Computed values

KAsF6 [C2/m] by DFT-HSE06 -> volume 16.3 Å³ per atom; vs lab value: KAsF6 (R-3): volume 14.17 Å³/atom (291 K, diffraction)
Ba2CdP2 [Ibam] by DFT-HSE06 -> volume 30.6 Å³ per atom
KCdIrCl6 [C2] by DFT-PBEsol -> volume 27.6 Å³ per atom
TiNiCo6 [Fm-3m] by DFT-r2SCAN (remark: doubtful) -> volume 11.2 Å³ per atom
BaSrMgS2Br2 [Cmcm] by DFT-PBEsol -> volume 27.3 Å³ per atom
Cu4Hg2Si2S4Te3Se [P1] by DFT-HSE06 -> volume 22.9 Å³ per atom
Fe5Co4 [I4/mmm] by DFT-r2SCAN -> volume 11.4 Å³ per atom
Zr5W [P-1] by DFT-PBEsol -> volume 20.9 Å³ per atom
Ag4Hf2S4TeSe [Cm] by DFT-r2SCAN -> volume 24.1 Å³ per atom
HfTiPd4O12 [C2/m] by SevenNet-0 (machine-learned potential) -> volume 11.3 Å³ per atom
MnSeO4 [Cmcm] by DFT-PBEsol -> volume 13.0 Å³ per atom; vs lab value: MnSeO4 (Pnma): volume 13.39 Å³/atom (diffraction)
Ba2Ca2Bi2S [Fmmm] by DFT-HSE06 -> volume 36.5 Å³ per atom
Pt3Ag [R-3m] by vdW-DF3-opt1 -> volume 15.5 Å³ per atom; vs lab value: Pt3Ag (Pm-3m): volume 14.83 Å³/atom (diffraction)
PdPtCu2 [P4/mmm] by DFT-r2SCAN -> volume 13.3 Å³ per atom
Cu3PS2Se2 [Fmm2] by DFT-PBEsol -> volume 18.3 Å³ per atom
RbCdBiBr6 [P312] by DFT-HSE06 -> volume 39.7 Å³ per atom
RuPtCoAl3 [P4mm] by DFT-PBEsol -> volume 12.9 Å³ per atom
NbNi3 [Pmmn] by SevenNet-l3i5 (machine-learned potential) -> volume 12.4 Å³ per atom; vs lab value: volume 12.32 Å³/atom (diffraction)
Zr5RuFe4 [P4/mmm] by PET-OMat-S (machine-learned potential) -> volume 16.2 Å³ per atom
ZrSi2 [P21/m] by DFT-PBEsol -> volume 16.3 Å³ per atom; vs lab value: ZrSi2 (Cmcm): volume 16.71 Å³/atom (diffraction)
Y5GaGe3 [Cm] by r2SCAN+D3(BJ)-ATM -> volume 23.7 Å³ per atom
Zn3RuOs2F18 [P3] by SevenNet-0 (machine-learned potential) -> volume 14.0 Å³ per atom
Sr2PdGe2 [C2/m] by DFT-r2SCAN -> volume 25.9 Å³ per atom
Ca3Cu3P2Sb [P-62m] by DFT-PBEsol -> volume 18.2 Å³ per atom
NiAu2Ga2 [P3m1] by DFT-r2SCAN -> volume 16.6 Å³ per atom
NbPt2 [Fmmm] by DFT-r2SCAN -> volume 16.2 Å³ per atom; vs lab value: NbPt2 (Immm): volume 15.60 Å³/atom (diffraction)
InAlS2Se [Cmc21] by rev-vdW-DF2 -> volume 23.5 Å³ per atom
W5Al [C2/m] by OFR2 -> volume 15.6 Å³ per atom
SrPt3Ga2 [P6/mmm] by SevenNet-0 (machine-learned potential) -> volume 18.9 Å³ per atom
SrCa2Zn8Ga [R-3m] by PET-OMat-S (machine-learned potential) -> volume 19.8 Å³ per atom
SiBiTe3 [P-31m] by MACE-MPA-0+D3(BJ) (machine-learned potential) -> volume 31.9 Å³ per atom
NbPtAg4 [P2/m] by DFT-PBEsol -> volume 16.4 Å³ per atom